First-principles data

PBE+U predicts that Ba3VIr2O9 (P63/mmc) has an atomic volume of 14 Å³/atom.
PET-MAD-S 1.6 (machine-learned potential) predicts that Zr3Mo3Bi2 (R32) (-1% biaxial strain in the (0001) plane) has an atomic volume of 19 Å³/atom.
PET-OMAD-S+D3(BJ) (machine-learned potential) predicts that copper(I) sulfide (Cu2S) (Pn-3m) has an atomic volume of 19 Å³/atom. In experiments on Cu2S (P43212), the volume is 15.02 Å³/atom (diffraction).
MACE-MPA-0 (machine-learned potential) gives Mg2ZrTiO6 (I4mm) an atomic volume of 14 Å³/atom.
GGA-PBE predicts that Cs2LiVO4 (Cmc21) has an atomic volume of 20 Å³/atom. As measured, it has a volume of 19.02 Å³/atom (diffraction).
PBE+D3(BJ) predicts that TaPt4S10 (C2/m) (-1% biaxial strain in the (100) plane) has an atomic volume of 18 Å³/atom.
PET-MAD-S 1.6 (machine-learned potential) predicts that Mo6C5 (C2/m) (+1.6% biaxial strain in the (001) plane) has an atomic volume of 12 Å³/atom.
PBE+D3(BJ) predicts that W3MoS2Se6 (P3m1) (+1.2% uniaxial strain along [11-20]) has an atomic volume of 19 Å³/atom.